Calculated properties

r2SCAN gives Sr2Ca2MnTiGe2O12 (P1) a site magnetic moment (max.) of 2.48 Bohr magnetons, a magnetization of 0.00 T and an energy gain of the FM state over the most stable alternative spin configuration of -2 meV per magnetic atom.
r2SCAN gives PrTb2ScFe8Si4C4 (C2/c) (remark: 4f moments left out) a site magnetic moment (max.) of 1.94 Bohr magnetons, a magnetization of 0.00 T, a magnitude of the spin polarisation of the Fermi-level density of states of 0.00 % and an energy gain of the FM state over the most stable alternative spin configuration of -140 meV per magnetic atom.
r2SCAN gives Sc2V6Ru16ZnGe3Sb4 (R-3m) a site magnetic moment (max.) of 1.06 Bohr magnetons, a magnetization of 0.00 T and an energy gain of the FM state over the most stable alternative spin configuration of -2 meV per magnetic atom.
r2SCAN predicts that Ba2CaY2C3 (C2/m) has a site magnetic moment (max.) of 0.21 Bohr magnetons, a magnetization of 0.00 T, a magnitude of the spin polarisation of the Fermi-level density of states of 0.00 % and an energy gain of the FM state over the most stable alternative spin configuration of -4 meV per magnetic atom.
r2SCAN gives V2FeIr (P-4m2) a site magnetic moment (max.) of 2.93 Bohr magnetons, a magnetization of 0.00 T, a magnitude of the spin polarisation of the Fermi-level density of states of 0.00 % and an energy gain of the FM state over the most stable alternative spin configuration of -17 meV per magnetic atom.
r2SCAN gives Nb10V7Ge3 (C2/m) a site magnetic moment (max.) of 0.65 Bohr magnetons, a magnetization of 0.00 T, a magnitude of the spin polarisation of the Fermi-level density of states of 0.00 % and an energy gain of the FM state over the most stable alternative spin configuration of -4.5 meV per magnetic atom.
r2SCAN gives CoPdGe2 (P2_1/m) a site magnetic moment (max.) of 0.58 Bohr magnetons, a magnetization of 0.00 T, a magnitude of the spin polarisation of the Fermi-level density of states of 0.00 % and an energy gain of the FM state over the most stable alternative spin configuration of -10.5 meV per magnetic atom.
r2SCAN predicts that CrMn2Pd (Cmcm) has a site magnetic moment (max.) of 3.87 Bohr magnetons, a magnetization of 0.86 T, a magnitude of the spin polarisation of the Fermi-level density of states of 12 % and an energy gain of the FM state over the most stable alternative spin configuration of -491 meV per magnetic atom.
r2SCAN+U gives K2V3O8 (P4bm) (remark: the magnetic order is undecided) a site magnetic moment (max.) of 0.66 Bohr magnetons, a magnetization of 0.06 T and an energy gain of the FM state over the most stable alternative spin configuration of 0.0 meV per magnetic atom. Experimentally, K2V3O8 (P4bm) has an ordered moment of 0.72 μB (single crystal, for V, 1.6 K, single-crystal neutron diffraction).
r2SCAN predicts that FeCoAl2 (P4/mmm) has a site magnetic moment (max.) of 2.10 Bohr magnetons, a magnetization of 0.00 T, a magnitude of the spin polarisation of the Fermi-level density of states of 0.00 % and an energy gain of the FM state over the most stable alternative spin configuration of -15 meV per magnetic atom.
r2SCAN+U predicts that Co5O4(AsO4) (F-43m) has a site magnetic moment (max.) of 2.78 Bohr magnetons, a magnetization of 0.64 T and an energy gain of the FM state over the most stable alternative spin configuration of -111 meV per magnetic atom.
r2SCAN predicts that Fe3Sn6Sb (C2/m) (remark: the magnetic order is undecided) has a site magnetic moment (max.) of 2.52 Bohr magnetons, a magnetization of 0.00 T, a magnitude of the spin polarisation of the Fermi-level density of states of 0.00 % and an energy gain of the FM state over the most stable alternative spin configuration of -22 meV per magnetic atom.
r2SCAN gives Cu2HfO4 (P-1) a site magnetic moment (max.) of 0.60 Bohr magnetons and an energy gain of the FM state over the most stable alternative spin configuration of -36 meV per magnetic atom.
r2SCANh predicts that Li7CdMn6S7Br7 (P3) has a site magnetic moment (max.) of 4.29 Bohr magnetons, a magnetization of 0.00 T and an energy gain of the FM state over the most stable alternative spin configuration of -73 meV per magnetic atom.
r2SCAN gives LiNi2IrO6 (R3) a site magnetic moment (max.) of 1.24 Bohr magnetons, a magnetization of 0.00 T and a magnitude of the spin polarisation of the Fermi-level density of states of 100 %.
r2SCAN+U+rVV10 predicts that V2WO7 (Cm) has a site magnetic moment (max.) of 0.73 Bohr magnetons, a magnetization of 0.00 T and an energy gain of the FM state over the most stable alternative spin configuration of -13.6 meV per magnetic atom.
r2SCAN gives Ca2CoFe2N3 (Immm) a site magnetic moment (max.) of 2.53 Bohr magnetons, a magnetization of 0.00 T, a magnitude of the spin polarisation of the Fermi-level density of states of 0.00 % and an energy gain of the FM state over the most stable alternative spin configuration of -299 meV per magnetic atom.
r2SCAN+U+rVV10 gives Fe14O19(OH)4·H2O (C2) a site magnetic moment (max.) of 3.92 Bohr magnetons, a magnetization of 0.00 T and an energy gain of the FM state over the most stable alternative spin configuration of -245.2 meV per magnetic atom.
r2SCAN+U gives Li2MoTcO6 (R3) a site magnetic moment (max.) of 1.44 Bohr magnetons, a magnetization of 0.00 T and an energy gain of the FM state over the most stable alternative spin configuration of -75 meV per magnetic atom.
r2SCAN+U gives SrBiCoSbO6 (Pc) a site magnetic moment (max.) of 2.61 Bohr magnetons and an energy gain of the FM state over the most stable alternative spin configuration of -8 meV per magnetic atom.
r2SCAN predicts that Ca5VP4 (P-1) has a site magnetic moment (max.) of 1.77 Bohr magnetons, a magnetization of 0.00 T, a magnitude of the spin polarisation of the Fermi-level density of states of 0.00 % and an energy gain of the FM state over the most stable alternative spin configuration of -74 meV per magnetic atom.
r2SCAN+U gives Mn4O7 (P-1) (remark: the magnetic order is undecided) a site magnetic moment (max.) of 3.27 Bohr magnetons, a magnetization of 0.00 T and an energy gain of the FM state over the most stable alternative spin configuration of -14 meV per magnetic atom.
r2SCAN predicts that K2MgMn2P2F2 (I4/mmm) has a site magnetic moment (max.) of 3.87 Bohr magnetons, a magnetization of 0.00 T and an energy gain of the FM state over the most stable alternative spin configuration of -522 meV per magnetic atom.
r2SCAN+rVV10 gives CuHfSnO5 (P2_1) a site magnetic moment (max.) of 0.60 Bohr magnetons, a magnetization of 0.00 T and an energy gain of the FM state over the most stable alternative spin configuration of -33 meV per magnetic atom.
r2SCAN gives NaTiHg (P21/c) (remark: the magnetic order is undecided) a site magnetic moment (max.) of 0.32 Bohr magnetons, a magnetization of 0.00 T, a magnitude of the spin polarisation of the Fermi-level density of states of 0.00 % and an energy gain of the FM state over the most stable alternative spin configuration of -1 meV per magnetic atom.
r2SCAN+rVV10 predicts that ScAlNb2Te6 (P1) (remark: the magnetic order is undecided) has a site magnetic moment (max.) of 0.07 Bohr magnetons, a magnetization of 0.00 T, a magnitude of the spin polarisation of the Fermi-level density of states of 6 % and an energy gain of the FM state over the most stable alternative spin configuration of 0.0 meV per magnetic atom.
r2SCAN+rVV10 predicts that SrTi2H6 (R-3m) has a site magnetic moment (max.) of 0.74 Bohr magnetons, a magnetization of 0.02 T and a magnitude of the spin polarisation of the Fermi-level density of states of 27 %.
r2SCAN+U predicts that Cu2Cr2GeO6 (C2/m) has a site magnetic moment (max.) of 2.41 Bohr magnetons, a magnetization of 0.00 T and an energy gain of the FM state over the most stable alternative spin configuration of -24 meV per magnetic atom.
r2SCAN gives ZnHfRuO6 (P21/c) (remark: the magnetic order is undecided) a site magnetic moment (max.) of 0.87 Bohr magnetons, a magnetization of 0.00 T, a magnitude of the spin polarisation of the Fermi-level density of states of 0.00 % and an energy gain of the FM state over the most stable alternative spin configuration of -14 meV per magnetic atom.
r2SCAN predicts that CoBeSi (P4/nmm) (remark: the magnetic order is undecided) has a site magnetic moment (max.) of 0.25 Bohr magnetons, a magnetization of 0.10 T, a magnitude of the spin polarisation of the Fermi-level density of states of 17 % and an energy gain of the FM state over the most stable alternative spin configuration of 2 meV per magnetic atom.
r2SCAN predicts that Ti5Co8Cu2In5 (I4/m) (remark: the magnetic order is undecided) has a site magnetic moment (max.) of 1.44 Bohr magnetons, a magnetization of 0.00 T, a magnitude of the spin polarisation of the Fermi-level density of states of 0.00 % and an energy gain of the FM state over the most stable alternative spin configuration of -4 meV per magnetic atom.
r2SCAN gives ThFe6Ni6 (P4/nmm) a site magnetic moment (max.) of 2.92 Bohr magnetons, a magnetization of 1.39 T, a magnitude of the spin polarisation of the Fermi-level density of states of 50 % and an energy gain of the FM state over the most stable alternative spin configuration of 77 meV per magnetic atom.